DFT results

We ran GGA-PBE on a sheet of MoWS4 and found that its mean distance to the nearest neighbour is 2.414 Å, its height between the outermost atoms is 3.133 Å, its lattice constant a is 3.186 Å, its lattice constant b is 5.519 Å and its mean distance from the W site to its 6 nearest neighbours is 2.415 Å.
We ran GGA-PBEsol on ZrMoN2 (P-3m1) (P-3m1 ordering, 25% unlike pairs) and found that its lattice constant a is 2.937 Å, its lattice constant c is 5.803 Å, its density is 8.241 g/cm³ and its mean distance to the nearest neighbour is 2.206 Å.
We ran HSEsol on rutile-type magnesium dihydride and found that its computed band gap is 4.70 eV.
We ran PET-OMAD-S (machine-learned potential) on Ge9Sn (R3m) and found that its shear modulus (Hill average) is 33.79 GPa, its Young's modulus (Hill average) is 85.10 GPa, its elastic constant C11 is 108.4 GPa, its elastic constant C12 is 35.21 GPa, its elastic constant C13 is 30.95 GPa and its elastic constant C33 is 119.2 GPa.
We ran GGA-PBE on a sheet of WReS4 and found that its lattice constant a is 3.154 Å, its lattice constant b is 5.548 Å, its mean distance to the nearest neighbour is 2.399 Å and its height between the outermost atoms is 3.271 Å.
When Al3As2Sb (P3m1) (uniaxially strained by +1.5% along [1-100]) is calculated with GGA-PBEsol, the volume is 25.1 Å³/atom.
When CuAu-ordered AlGaAs2 (P-4m2) (+3% biaxial strain in the (110) plane, other dimensions held) is calculated with HSE06, the computed smallest direct gap is 1.171 eV.
We ran GGA-PBEsol on MgZn2SSe2 (P3m1) and found that its volume is 22.5 Å³/atom.
We ran GGA-PBE on PbSnSeTe (P4/mmm) and found that its volume is 31.8 Å³/atom.
In the lab, AlGaO3 (alloy, R-3c) shows a band gap of 6.45 eV (film, XPS energy-loss onset). We ran GGA-PBE on AlGaO3 (C2/m) (with the lattice vectors of ScGaO3) and found that its computed band gap is 1.76 eV.
We ran Stillinger-Weber (force field) on Hg2SSe (P3m1) ((0001) biaxial strain, ε = -2%) and found that its lowest optical phonon at the zone centre (negative if imaginary) is 49.81 cm⁻¹.
When RbGaH4 (I-4m2) is calculated with r²SCAN, the computed smallest direct gap is 4.346 eV.